Computed values

* wurtzite SiGe (space group P63mc): Tersoff (force field) structural energy difference relative to the R-3m form 2.24 meV per atom
* AlGaInSb3 (space group #8): GGA-PBEsol shear modulus (VRH average) 26.58 GPa, E_Hill 67.58 GPa, Poisson's ratio νH in the Hill approximation 0.271, calculated Vickers hardness (empirical relation) 4.014 GPa, isotropic aggregate VP 4.030 km s⁻¹
* InLiO2 (space group #129), -0.75% isotropic strain within the (001) plane: PBE+D3(BJ) (remark: doubtful) mean clamped-ion dielectric constant 4.617
* Ga2SeTe (space group #160), -1.5% isotropic strain within the (0001) plane: HSE06@PBE calculated direct band gap 1.167 eV [measured: GaTe0.5Se0.5 (alloy, monoclinic, C2/m): band gap = 1.8 eV (nanostructure, photoluminescence)]
* Fe6GaBi (space group P-6m2), no spin: GGA-PBE (remark: doubtful: it includes the strain energy of another functional's geometry) relative energy vs. the run started from ferromagnetic order 411.4 meV per Fe atom
* Bi3GeSbTe7 (space group #156): DFT-LDA volume per atom 31 Å³/atom
* LaORbSe (space group #25): MACE-MPA-0 (machine-learned potential) shear modulus (VRH average) 12.20 GPa, E_Hill 32.24 GPa, Poisson's ratio νH in the Hill approximation 0.321, isotropic aggregate VP 3.396 km s⁻¹, shear sound speed (polycrystalline) 1.744 km s⁻¹, θD^el 181.2 K
* AuInS2 (space group P3m1): MACE-MPA-0 (machine-learned potential) volume per atom 26 Å³/atom